Calculated properties

CoP₃ skutterudite | r2SCAN, Reuss's bound at 300 K | K_0: 152 GPa; vs experimental value: bulk modulus 152 GPa (skutterudite)
Fe₄P₁₂Pr (space group Im3̄) | r2SCAN0 (remark: 4f moments left out) | total magnetic moment per atom: 0.0 μB/atom
cubic spinel CdIn₂O₄ | revPBE | a-axis lattice constant: 9.383 Å; vs experimental value: a = 9.167 Å (spinel)
B2 AgLa | B3LYP | formation energy per atom: -0.4 eV per atom
AuBe5-type Ni₅Zr | revPBE | volume: 13 Å3/atom
Mo₂Zr Laves phase | BLYP | total magnetic moment per atom: 0.0 μB/atom
BiErO₉W₂ (space group Pnma) | rev-vdW-DF2 | formation energy per atom: -2.5 eV per atom
Bi12SiO20 (space group I23) | rVV10 | K_0: 62 GPa; vs experimental value: bulk modulus 63 GPa (powder, synchrotron X-ray diffraction under pressure)
CeRu₂Si₂ (space group I4/mmm) | DFT-LDA | K_0: 170 GPa
AsCNb₂ MAX phase (space group P6₃/mmc) | vdW-DF-cx | volume: 14 Å3/atom
O₆Os₂Rb beta-pyrochlore | r²SCAN | crystal cohesive energy: 5.09 eV per atom
BaO₆SrTi₂ (space group Fm3̄m) | HSE | a-axis lattice constant: 7.876 Å
α-Cr₂O₃ | r2SCAN+U (remark: the highest of several in any direction; with HSE06's ε∞) | long-wavelength LO phonon frequency ω_LO: 748 cm^-1
rhombohedral Bi (space group R-3m) | rVV10 | elastic modulus C33: 36.5 GPa | elastic modulus C44: 12.1 GPa | elastic modulus C66: 23.5 GPa; vs experimental value: C33 38.2 GPa (single crystal, 295 K), C44 11.23 GPa (single crystal, 298 K, adiabatic), C66 19.4 GPa (single crystal, 301 K)
cubic AsB | r2SCAN+D4 | formation energy per atom: -0.1 eV per atom
hexagonal close-packed Mg | r2SCAN, harmonic (remark: the same as without the splitting, since it has no polar mode) | highest phonon frequency as q → 0 including the nonanalytic term: 264 cm^-1
AsSe₂Tl (space group P2₁/c) | GGA-PBEsol | a-axis lattice constant: 6.166 Å | b-axis lattice constant: 23.408 Å | c-axis lattice parameter: 12.359 Å | interaxial angle β: 109.31 °
cubic Laves phase Ir₂Lu | GGA-PBE | formation energy per atom: -0.8 eV per atom
cubic O₃Y₂ (space group Ia3̄) | r2SCANh | polycrystalline shear modulus G: 67.7 GPa | aggregate Young's modulus: 177 GPa | isotropic transverse contraction ratio: 0.306 | elastic modulus C11: 227 GPa | elastic modulus C12: 114 GPa | elastic modulus C13: 114 GPa; vs experimental value: shear modulus 65 GPa, Young's modulus 173 GPa (cubic), Poisson's ratio 0.298 (293 K), C11 223.6 GPa (single crystal, 295 K, Brillouin spectroscopy), C12 101 GPa (cubic, single crystal, 298 K)
scheelite O₄SrW | vdW-DF3-opt2 | volume: 15 Å3/atom
CdI2-type I₂Mn | r2SCAN0 | formation energy per atom: -1.1 eV per atom; vs experimental value: formation enthalpy -59.3 kcal/mol (298 K)
CeRhIn5 (space group P4/mmm) | HSE06+D3 | formation energy per atom: -0.7 eV per atom
L21 Ru₂SiTi | rVV10 | a-axis lattice constant: 6.033 Å; vs experimental value: a = 5.96 Å (L2_1, powder, XRD Rietveld refinement)
argyrodite-type Ag₇AsS₆ | revTPSS | volume: 20 Å3/atom; vs experimental value: volume 20.52 Å³/atom (diffraction)